Calculated properties

Compound	Symmetry	Case	expt.	Theory	Remark	Result
Au3CuNi2Sn2	Amm2	-3.6% uniaxial strain along [100]	-	DFT (PBE)	-	calculated energy gap 0.00 eV
TaTiCrN$_{3}$	No. 156	-	-	DFT (PBEsol)	doubtful	V/N 9.3 A^3/atom
ZrY$_{2}$O$_{5}$	No. 15	+1.5% (001) biaxial strain	-	DFT (PBE)	-	E(ε) − E(0) 5.001 meV per atom; average in-plane stress (tensile positive) 3.640 GPa
4H-ZnS	No. 186	-	volume 19.81 Å³/atom (4-layer polytype, diffraction)	DFT (PBEsol)	-	V/N 19.2 A^3/atom
Pb$_{3}$Si$_{3}$N$_{8}$	No. 146	-	-	SevenNet-l3i5 (machine-learned potential)	-	V/N 13.2 A^3/atom
HgPBr	No. 8	-	-	PBE+D3(BJ)	-	a 7.624 Å; b 4.382 Å; unit-cell parameter c 5.737 Å; ρ 6.040 g/cm^3; mean distance to the closest neighbouring atom 2.387 Å; lattice angle β of the conventional cell 116.7 deg
Bi$_{2}$SeTe$_{2}$	-	2D sheet	-	DFT (PBEsol)	-	electron affinity 3.85 eV
CuAuBr$_{2}$	No. 160	external pressure of 1.5 GPa	-	PW91	doubtful: the gap is so narrow that the bands may be crossed or inverted	calculated direct band gap 0.071 eV
GaMoTa$_{2}$	No. 225	in the Ta$_{2}$MoLi lattice	-	DFT (PBEsol)	-	DOS at the Fermi level 1.278 states/eV per atom; mean magnitude of the group velocity on the Fermi surface 2.910 10⁵ m/s
MoSnSe$_{4}$	-	2D sheet, in the SnMoS$_{4}$ lattice	-	DFT (PBEsol)	-	E$_{vac}$ − E$_{F}$ 5.14 eV
GaCuO$_{2}$	No. 156	-	-	PBE+D3(BJ)	-	near-Fermi-level density of states (DOS, window half-width ≈ 0.4 eV) 0.385 states/eV per atom; spin polarisation in the vicinity of the Fermi level -20.53 %; highest spin magnetic moment among all atomic sites 0.283 μB
BaPbZr2O6	P4/mmm	+1% biaxial strain in the (001) plane, other dimensions held	-	DFT-LDA	doubtful	harmonic mean of the directional hole effective masses 1.450 m₀
Ag2Hf2O5	P4/mmm	-	-	DFT (PBE)	-	ρ 8.175 g/cm^3; mean distance to the closest neighbouring atom 2.180 Å; a 3.997 Å; unit-cell parameter c 8.300 Å; avg. 1NN shell distance (Ag site) 3.043 Å
HfSiP$_{2}$Br$_{2}$	No. 6	external pressure of 0.5 GPa	-	LDA+SOC	doubtful: the gap is so narrow that the bands may be crossed or inverted	calculated energy gap 0.02 eV
Ni$_{2}$CoMo	No. 216	-	-	DFT (PBE)	-	V/N 12.0 A^3/atom
TiSTe	-	2D sheet, ε$_{biax}$ = +2% in plane	-	r2SCAN meta-GGA	doubtful	IP 5.06 eV
GaSi$_{2}$VO$_{8}$	No. 119	-	-	SevenNet-l3i5 (machine-learned potential)	without LO-TO splitting	maximum zone-center phonon frequency (no LO-TO splitting) 953 1/cm
Ti$_{2}$BiNaO$_{6}$	No. 35	external pressure of 4 GPa	Na0.5Bi0.5TiO3 (alloy, rhombohedral perovskite, R3c) at ambient pressure: density 6.01 g/cm³ (ceramic, X-ray density, powder XRD Rietveld)	DFT-LDA	-	ρ 6.214 g/cm^3; mean distance to the closest neighbouring atom 1.951 Å; shortest Bi nearest-neighbor distance 2.301 Å
Si4GeC2Sn	Pm	+4.5% biaxial strain in the (100) plane	-	optB88-vdW	-	near-Fermi-level density of states (DOS, window half-width ≈ 0.2 eV) 0.161 states/eV per atom; E(ε) − E(0) 41.70 meV per atom; average in-plane stress (tensile positive) 8.088 GPa
SnCu$_{2}$Ag	No. 156	-	-	PBE+D3(BJ)	-	near-Fermi-level density of states (DOS, window half-width ≈ 0.4 eV) 0.258 states/eV per atom
cubic TiPbO$_{3}$	No. 221	-	TiPbO3 (P4mm): volume 12.68 Å³/atom (298 K, diffraction)	DFT (PBE)	-	V/N 12.5 A^3/atom
Ti$_{2}$SiO$_{6}$	No. 5	-1% [001] uniaxial strain	-	DFT (PBEsol)	doubtful	harmonic mean of the directional hole effective masses 2.157 m₀
HgMn$_{2}$S$_{3}$	No. 156	-	-	DFT (PBEsol)	-	near-Fermi-level density of states (DOS, window half-width ≈ 0.4 eV) 0.282 states/eV per atom; spin polarisation in the vicinity of the Fermi level -16.85 %; highest spin magnetic moment among all atomic sites 4.190 μB
TiNbSi$_{2}$	No. 187	-	-	WC	-	near-Fermi-level density of states (DOS, window half-width ≈ 0.2 eV) 0.494 states/eV per atom; mean magnitude of the group velocity on the Fermi surface 5.613 10⁵ m/s
hexagonal FeSe	P63/mmc	+1.5% biaxial strain in the (0001) plane, other dimensions held	-	DFT (PBE)	-	mean distance to the closest neighbouring atom 2.540 Å; shortest Fe–X distance (X in the first shell) 2.510 Å; longest Fe–X distance (X = first-shell neighbor) 2.570 Å
TiMnCl$_{6}$	-	2D sheet, ε$_{biax}$ = -2.4% in plane	-	CHGNet 0.3.0 (machine-learned potential)	-	E(ε) − E(0) 4.185 meV per atom; mean normal membrane stress (tension positive) -0.651 N/m
GaNbS2Se2	P2/m	on the lattice of GaVS2Se2	-	PBE+D3(BJ)	-	mean distance to the closest neighbouring atom 2.469 Å; mean distance between the niobium site and the 6 closest atoms 2.478 Å
Al$_{2}$Ga$_{4}$PAs$_{5}$	No. 156	-	-	GFN1-xTB (tight binding)	-	K$_{0}$ 61 GPa
AlFe$_{2}$BiO$_{6}$	No. 146	-	-	MACE-MPA-0 (machine-learned potential)	-	lowest optical phonon frequency at Γ (imaginary shown as negative) 105.1 1/cm
Nb$_{2}$BiCsO$_{7}$	No. 123	-	-	HSE06@PBE	-	calculated direct band gap 4.091 eV
Ba3HfSn2O9	P4/mmm	-	-	DFT (PBEsol)	-	V/N 14.1 A^3/atom
cubic perovskite AlYO$_{3}$	-	-	-	DFT (PBE)	-	calculated energy gap 2.90 eV